DFT results

compound  space group  system  theory  remark  average volume per atom [Å3/atom]  experimental value
ZrMgK$_{2}$Se$_{3}$S  P1  -  DFT-r2SCAN  -  25.5  -
GaMn$_{4}$Ge$_{3}$  R3  ε$_{biax}$ = +3.6% in the (10-10) plane  MACE-MPA-0 (machine-learned potential)  -  14.3  -
PdMnN$_{2}$  I-42d  -  PET-OMat-S (machine-learned potential)  -  11.3  -
VO$_{2}$(R)  -  -  DFT-HSE06  -  9.7  volume 9.77 Å³/atom (diffraction)
Au$_{3}$Pd$_{5}$Co$_{2}$Fe$_{2}$  Cm  -  DFT-PBEsol  -  14.2  -
BiBa$_{2}$I  R-3m  -  r²SCAN+rVV10  -  46.1  -
Cu$_{3}$AsSe$_{4}$  Pc  -  PET-MAD-S 1.6 (machine-learned potential)  -  21.4  -
NiPd$_{4}$Co$_{5}$  P3m1  -1% [1-100] uniaxial strain  EAM (force field)  -  12.8  -
Al$_{2}$CoFe$_{4}$  R-3m  -  EAM (force field)  -  12.5  -
In$_{2}$Cu$_{2}$Ca$_{2}$Ba  R-3m  -  optPBE-vdW  -  29.6  -
MnPd5Si  P4/mmm  +2.4% biaxial strain in the (001) plane  MACE-MPA-0 (machine-learned potential)  -  15.8  -
In$_{4}$P$_{2}$BiSb  Pmm2  -1.5% [100] uniaxial strain  DFT-PBEsol  doubtful: the k-mesh, or the interpolation on it, may be too coarse  30.1  -